Computed values

With vdW-DF2, we obtain for chalcopyrite LiInTe2 a theoretical Eg^dir of 1.00 eV. Experimentally, it has a band gap of 1.5 eV (tetragonal, direct). Calculations on K3Ta2AsS11 in Cc (on the r2SCAN structure) with G0W0@PBE yield a theoretical Eg^dir of 3.19 eV. Measurements on K3Ta2AsS11 (Cc) find an optical gap of 2.21 eV (powder, electronic absorption spectroscopy). Calculations on Na2ZnGe2S6 in Cc with PBEsol yield a theoretical Eg^dir of 2.24 eV. In the lab, it shows a band gap of 3.25 eV. With PBE0, we obtain for K3Ta2AsSe11 in Cc a theoretical Eg^dir of 2.79 eV. With B3LYP, we obtain for Al2Mo3O12 in P21/c a theoretical Eg^dir of 5.64 eV. With r2SCAN0, we obtain for Sm4GaSbS9 in Aea2 (on the r2SCAN structure) (remark: 4f levels left out) a theoretical Eg^dir of 4.04 eV. When it is measured, the band gap is 2.23 eV (orthorhombic). Calculations on delta-Er2S3 in P21/m with r2SCAN0 (remark: 4f levels left out) yield a theoretical Eg^dir of 3.23 eV. As measured, it has a band gap of 2.58 eV (monoclinic, single crystal). With HISS, we obtain for double perovskite Cs2NaFeCl6 (on the r2SCAN+U+rVV10 structure) a theoretical Eg^dir of 3.89 eV. Measurements on Cs2NaFeCl6 (Fm-3m) find a band gap of 2.07 eV. Calculations on Sr2CaWO6 in P2_1/c with vdW-DF2 yield a theoretical Eg^dir of 3.06 eV. Experimentally, it has a band gap of 3.51 eV (double perovskite, powder, optical gap quoted from earlier work). Calculations on trigonal Te in P3121 (on the r2SCAN+rVV10 structure) with evGW0 yield a theoretical Eg^dir of 0.58 eV. When it is measured, the band gap is 0.34 eV (300 K). With vdW-DF3-opt2, we obtain for Cs2HgCl4 in Pnma a theoretical Eg^dir of 2.74 eV. With r2SCAN+D3, we obtain for 1T-TiS2 in P-3m1 a theoretical Eg^dir of 0.61 eV.